Computed values

Compound  Space group  Functional  Remark  Volume per atom [Å³/atom]  observed
triclinic As2 Mo1 P2 W1  P1  MACE-MPA-0 (machine-learned potential)  -  15.9  -
romarchite (tin monoxide)  -  rev-vdW-DF2  -  17.9  volume 17.46 Å³/atom (diffraction)
trigonal Pt2 Rh1  P-3m1  DFT (PBE)  -  15.1  -
tetragonal zinc fluoride  -  PET-MAD-S 1.6+D3(BJ) (machine-learned potential)  -  11.4  volume 11.56 Å³/atom (293 K, diffraction)
trigonal Se1 Te1 W1  P-3m1  PET-OMat-S+D3(BJ) (machine-learned potential)  -  22.2  -
rhombohedral Bi1 Sb1 Se2 Te1  R3m  PBE+D3(BJ)  -  28.9  -
orthorhombic Al4 As6 Ga1 In1  C222  rev-vdW-DF2  -  24.5  -
orthorhombic Ga1 N3 Sc2  Immm  SevenNet-0 (machine-learned potential)  -  10.9  -
monoclinic Ni1 Pt3 Zn2  C2/m  DFT (PBE)  -  14.2  -
half-Heusler zirconium nickel tin  F-43m  DFT-LDA  -  18.1  volume 18.91 Å³/atom (diffraction)
trigonal C1 Hf1 N1 Zr1  P3m1  SevenNet-l3i5 (machine-learned potential)  -  12.6  -
orthorhombic Al3 Nb1 Pt2  Pmc2_1  MACE-MPA-0 (machine-learned potential)  doubtful: it relaxed to a cell whose proportions differ from the given one's by over 8%  15.5  -
tetragonal GaSb (gallium antimonide)  P4/mmm  DFT (PBE)  -  25.2  -
cubic Nb1 O6 Sr2 Ti1  Fm-3m  SevenNet-0 (machine-learned potential)  -  13.0  -
rhombohedral Ag1 Cu1  R-3m  PET-OMAD-S (machine-learned potential)  -  14.2  -
monoclinic Ge1 N8 Si3 Sn2  Pm  PW91  -  12.7  -
rhombohedral Pb4 S2 Sn1 Te3  R-3m  r2SCAN meta-GGA  -  30.9  -
monoclinic S1 Se3 W2  Cm  PET-OMAD-S+D3(BJ) (machine-learned potential)  -  18.3  -
Ta  Im-3m  DFT (PBEsol)  -  17.7  volume 18.01 Å³/atom (diffraction)
rhombohedral Au1 Ga1 Li4 Mg2  R3m  SevenNet-l3i5 (machine-learned potential)  -  17.4  -
hexagonal Li3Bi (lithium bismuthide)  P6_3/mmc  DFT (PBE)  -  21.3  -
rhombohedral Mo4 S1 Se7  R3m  GFN1-xTB (tight binding)  doubtful: it relaxed to a cell whose proportions differ from the given one's by over 8%  19.8  -
RuNiGeSi  Pmn21  r2SCAN meta-GGA  -  13.4  -
tetragonal Ga1 In2 N3  I-4m2  DFT (PBE)  -  14.6  -
ZnCdAl4O8  F-43m  AM05  -  10.1  -
orthorhombic Ca1 O2 Pb1  Pmma  DFT (PBE)  -  16.8  -
ZnHfO3  R3c  MACE-MPA-0+D3(BJ) (machine-learned potential)  -  11.7  -
tetragonal Cl1 Cs1 F1 Rb1  P4mm  DFT-LDA  -  30.9  -
orthorhombic ZrB2 (zirconium diboride)  Cmmm  PET-MAD-S 1.6 (machine-learned potential)  -  10.3  ZrB2 (P6/mmm): volume 10.18 Å³/atom (diffraction)
orthorhombic Ag2 Cu1 Rh1  Cmmm  PET-OMat-S (machine-learned potential)  -  15.4  -
tetragonal Cd1 Te2 Zn1  I-42d  DFT (PBE)  -  32.7  -
trigonal Al1 Ga1 N2  P3m1  DFT (PBE)  -  11.3  -